Within SevenNet-0 (machine-learned potential), Pb4SSeTe2 (space group No. 12) is found to have a ΔE_f of -0.49 eV/atom.

AuGaSSe (space group P3m1) was studied in DFT-LDA, where its ΔE_f equals -0.26 eV/atom.

chalcopyrite MgSiAs2 (space group I-42d) was studied in SevenNet-0 (machine-learned potential), where its Voigt–Reuss–Hill shear modulus equals 19.71 GPa, its Hill-averaged Young's modulus equals 53.15 GPa, its C11 equals 80.81 GPa, its C12 equals 51.94 GPa, its C13 equals 47.24 GPa and its C33 equals 73.71 GPa.

LiPd (space group No. 187) (+3% biaxial strain in the (10-10) plane) was studied in GGA-PBEsol (remark: doubtful), where its unit-cell edge length c equals 4.267 Å. In the lab, unstrained LiPd (P-6m2) shows a = 2.751, c = 4.227 Å (diffraction).

Within r²SCAN, ScPb2BiO6 (space group No. 25) is found to have a ΔE_f of -1.77 eV/atom.

Cd8S5Se3 (space group No. 6) (-0.5% uniaxial strain along [001]) was studied in HSE06@PBE, where its calculated E_g (direct) equals 1.792 eV.

Within GGA-PBE, K4P3Br3 (space group No. 8) (at 1.5 GPa) is found to have a cell volume per atom of 35.4 Å³ per atom.

Within GGA-PBE, AuTe2Cl (space group No. 63) (at 0.5 GPa) is found to have a longest Te–neighbour distance in the first coordination sphere of 2.811 Å and a dilatation ΔV/V of -1.756 %.

Within GGA-PBE, Na4BrCl3 (space group Pm-3m) (+4.5% biaxial strain in the (001) plane) is found to have a cell volume per atom of 25.8 Å³ per atom.

Within PBE+D3(BJ), ZrSe2 (space group No. 164) (-1% uniaxial strain along [1-100]) is found to have an average lateral strain of 0.158 %.

Within PBE+D3(BJ), hexagonal La2O3 (space group P-3m1) (+0.75% biaxial strain in the (0001) plane) is found to have a strain energy of 1.307 meV atom⁻¹ and a ⟨σ_∥⟩ (tension positive) of 1.677 GPa.

Ti2NbAl5 (space group No. 25) (-2% biaxial strain in the (100) plane) was studied in PET-OMat-S (machine-learned potential), where its strain energy equals 7.505 meV atom⁻¹ and its ⟨σ_∥⟩ (tension positive) equals -3.775 GPa.

Within PBE+D3(BJ), TiPtTe4 (space group No. 10) is found to have a magnetic moment of 0.04 μB per atom.

EuNi2Si (space group No. 62) was studied in PBE+U, where its cell volume per atom equals 16.5 Å³ per atom.

CaZn3O4 (space group No. 8) was studied in GGA-PBE, where its calculated E_g (direct) equals 1.300 eV.

A sheet of GaSe (+1% biaxial strain in its plane) was studied in DFT-LDA, where its strain energy equals 1.846 meV atom⁻¹ and its mean in-plane stress (σ_xx + σ_yy)/2 (negative in compression) equals 0.977 N/m.

shandite (Ni3Pb2S2) (+1% biaxial strain in the (0001) plane) was studied in vdW-DF2, where its strain energy equals 0.676 meV atom⁻¹ and its ⟨σ_∥⟩ (tension positive) equals 0.581 GPa.

Within DFT-LDA, AlB2As3 (space group No. 156) is found to have a cell volume per atom of 16.4 Å³ per atom.

Pb2ZrFeO6 (space group No. 225) was studied in SevenNet-l3i5 (machine-learned potential), where its cell volume per atom equals 13.3 Å³ per atom.

cubic CsPbBr3 (space group Pm-3m) (at 2 GPa) was studied in PBE+D3(BJ), where its cell volume per atom equals 38.2 Å³ per atom. In the lab, CsPbBr3 (Pm-3m) at ambient pressure shows a volume of 40.45 Å³/atom (diffraction).

Within SevenNet-0 (machine-learned potential), LuTaO4 (space group P21/c) is found to have a bulk modulus B of 77 GPa.

MgZnTi2O6 (space group No. 146) (-0.5% biaxial strain in the (0001) plane) was studied in PET-MAD-S 1.6 (machine-learned potential), where its cell volume per atom equals 10.2 Å³ per atom.

ZrN (space group No. 187) was studied in PET-OMAD-S (machine-learned potential), where its C44 equals 78.19 GPa.

SiGe (space group No. 164) was studied in GGA-PBE, where its Voigt–Reuss–Hill shear modulus equals 53.91 GPa, its Hill-averaged Young's modulus equals 130.1 GPa, its C11 equals 154.5 GPa, its C12 equals 40.32 GPa, its C13 equals 25.02 GPa and its C33 equals 175.1 GPa.